First-principles data

ordered CdS0.25Te0.75 in I-42m / AM05 / cell volume per atom: 32.0 Å³ per atom
Cs2SrMgBr6 in Fm-3m / r²SCAN+rVV10 / electron effective mass m*: 0.31 m0
Ba4SbTe2I in I4/mmm / SevenNet-l3i5 (machine-learned potential) / bulk elastic modulus: 24 GPa
Fr2K2BrCl3 in Pm / r²SCAN (remark: doubtful) / hole eff. mass (directional harmonic avg.): 3.208 m0
In5Ga2P5As2 in R3m, P = 3 GPa / GW (G₀W₀@PBE) / calculated min. direct gap: 1.027 eV
Sb2O2Te in I4/mmm / r²SCAN (remark: without LO-TO splitting) / ω_max(Γ): 367 cm-1
Fr2CsH3 in I4/mmm / r²SCAN+D3(BJ)-ATM / lowest q = 0 optical phonon frequency ν_opt (minus sign if imaginary): 21.61 cm-1 / ε_∞ (isotropic average): 3.117 / directionally averaged long-wavelength refractive index: 1.765 / birefringence (n_e − n_o): -0.001
HfTiN2S in I4mm / HSE06 / calculated min. direct gap: 1.722 eV
KNa2AuSe2 in Pnnm / N12 / lowest q = 0 optical phonon frequency ν_opt (minus sign if imaginary): 37.98 cm-1
InGaTe3 in Cmc21 / r²SCAN+D3(BJ) / calculated min. direct gap: 0.921 eV
nickel arsenic sulfide (NiAsS) in Pmn21 / TM / cell volume per atom: 15.3 Å³ per atom [expt.: NiAsS (P213): volume 15.28 Å³/atom (diffraction)]
wurtzite zinc selenide, uniaxial strain ∥ [11-20]: -0.5% / PET-OMat-S (machine-learned potential) / cell volume per atom: 23.6 Å³ per atom [expt.: unstrained ZnSe (P63mc): volume 22.39 Å³/atom (diffraction)]
Ti3Au in P4/mmm, with the lattice vectors of Ti3Cu / HSE06 (remark: without LO-TO splitting) / ω_max(Γ): 307 cm-1
CaLaZn4 in Imm2 / HISS / cell volume per atom: 22.4 Å³ per atom
SrAg2S2 in I41/amd, uniaxial strain ∥ [110]: -2% / PET-OMat-S (machine-learned potential) / lowest q = 0 optical phonon frequency ν_opt (minus sign if imaginary): 23.50 cm-1
HfTiZrNi4Sb4 in I-4 / PBEsol (remark: doubtful: two programs disagree under PBEsol) / electron effective mass m*: 1.47 m0